Formula; Symmetry; System; Theory; Remark; Result; observed
Zn2InN; #166; -; r²SCAN; -; "phonon-induced electrical resistivity parallel to the basal plane at 300 K 32.31 μΩ-cm; phonon-limited resistivity along the c axis at 300 K 80.30 μΩ-cm; electron-phonon coupling parameter 0.790; electron mean free path at 300 K 5.313 nm"; -
FeGa3; #136; with the lattice vectors of OsGa3; HISS; -; computed electronic band gap 0.84 eV; -
Ru2NiAl3; #65; with the lattice vectors of Ru2PtAl3; mBEEF; -; density of states within about 0.2 eV of the Fermi energy 0.245 states/eV per atom; -
LuScSe2; #160; -; PBEsol; -; "c13 70.22 GPa; c33 144.1 GPa; c44 71.43 GPa; direction-averaged Drude plasma frequency 2.205 eV; unscreened plasma frequency along c 1.882 eV; directionally averaged resistivity–mean free path product 38.96 10⁻¹⁶ Ω m²"; -
Nb2InC; R-3m; on the lattice of Zr2InC; r²SCAN; -; "product of resistivity and electron mean free path in the ab plane 12.48 10⁻¹⁶ Ω m²; ρ0λ along c 11.97 10⁻¹⁶ Ω m²"; -
NbMoW10; #2; -; PET-MAD-S 1.6 (machine-learned potential); -; incompressibility 220 GPa; -
GeAsSe; #52; -1.5% biaxial strain parallel to (001); rVV10; -; "E_strain 3.073 meV atom⁻¹; average of the two in-plane principal stresses (tension taken as positive) -1.268 GPa"; -
rock-salt InP; #225; +1% biaxial strain parallel to (110); GFN1-xTB (tight binding); without LO-TO splitting; highest-frequency Γ mode without LO–TO splitting 239 cm^-1; unstrained InP (zinc blende (B3), F-43m): highest zone-centre phonon 306.9 cm⁻¹ (confocal micro-Raman)
Li2HfCl6; #162; -; r2SCAN+D3(BJ); -; mean atomic volume 22.3 Å^3/atom; -
Ca3STe2; #139; -; rev-vdW-DF2; -; direction-averaged hole mass mh (harmonic mean) 0.330 m_0; -
Lu3Bi2SbO6; #12; -; r²SCAN; -; "density 9.276 g/cm3; mean nearest-neighbour distance 2.266 Å; unit cell dimension a 5.928 Å; lattice constant b 10.27 Å; unit-cell parameter c 7.108 Å; cell angle beta (conventional cell) 106.1 deg"; -
GaIn4N5; Imm2; -; HSE06; -; computed electronic band gap 0.80 eV; Ga0.2In0.8N (alloy, P63mc): band gap 0.98 eV (film, 10 K, photoluminescence)
MoZnInF6; #149; -; PBEsol; -; mean atomic volume 16.9 Å^3/atom; -
ordered Pt4Sn0.5Ge0.5; #12; -; HSE06; -; mean atomic volume 16.9 Å^3/atom; -
Rb2ZrCl2Br4; #12; -; r²SCAN; without LO-TO splitting; highest-frequency Γ mode without LO–TO splitting 305 cm^-1; -
LaScO3; #161; -; PBEsol; -; incompressibility 138 GPa; -
SbNS2Cl6; #71; under 1.5 GPa pressure; HSE06+D3; without LO-TO splitting; highest-frequency Γ mode without LO–TO splitting 1587 cm^-1; -
SrZn2O3; #71; -; RPA@r2SCAN; -; formation enthalpy -2.14 eV/atom; -
K2ZrF6; #162; -; PBEsol; -; "average high-frequency dielectric constant 2.041; long-wavelength refractive index n∞ averaged over polarisation directions 1.429; ne − no -0.001; lowest zone-center optical phonon frequency (negative if imaginary) -26.45 cm^-1"; K2ZrF6 (monoclinic, C2/c): refractive index 1.466 (at 589 nm)
Ag2CdSiTe4; #121; -; PBEsol; -; "VRH shear modulus G 15.03 GPa; polycrystalline Young's modulus (Hill) 40.86 GPa; c11 61.29 GPa; c12 41.77 GPa; c13 42.31 GPa"; -
In2GaN3; #164; +1.5% axial strain in the [0001] direction; r²SCAN; -; "unit cell dimension a 3.187 Å; unit-cell parameter c 7.974 Å; density 8.083 g/cm3; mean nearest-neighbour distance 2.246 Å; minimum distance from N to its nearest neighbors 2.186 Å; distance from N to its farthest first-shell neighbor 2.322 Å"; -
LiTiRhPb; F-43m; -; MS2; -; mean atomic volume 15.9 Å^3/atom; -
CaBiTe3; #12; -; HSE06; doubtful: it relaxed to a cell whose proportions differ from the given one's by over 8%; computed electronic band gap 0.94 eV; -
Pb4SnSe2Te3; #160; -1.5% biaxial strain parallel to (0001); r²SCAN; -; ε⊥ (normal to the (0001) plane) 1.551 %; -
RbF2; #139; +3% axial strain in the [100] direction; r2SCAN+D4; -; "density of states within about 0.2 eV of the Fermi energy 1.344 states/eV per atom; ⟨vF⟩ 1.310 10⁵ m/s; E_strain 1.297 meV atom⁻¹; axial stress under uniaxial loading (tensile positive) 0.806 GPa"; -
KRuO3; #11; -; LDA; -; net magnetic moment μ 0.00 Bohr magnetons per atom; -
Y3Au2Si; #123; with the lattice vectors of Y3Au2Ga; PBEsol; -; "mean nearest-neighbour distance 3.057 Å; mean distance between the silicon site and the 8 closest atoms 3.035 Å"; -
Ba4Te3O; #221; -; HSE12; -; mean atomic volume 39.4 Å^3/atom; -
Be3CdSe2Te2; #5; -; HSE06; -; computed electronic band gap 2.96 eV; -
La3Zn2Ga; #123; -; HSEsol; -; mean atomic volume 26.0 Å^3/atom; -
ordered Sn0.25Si0.75; #8; -; vdW-DF3-opt2; -; formation enthalpy 0.11 eV/atom; -
KGeSb; #156; -; vdW-DF3-opt2; -; mean atomic volume 31.2 Å^3/atom; -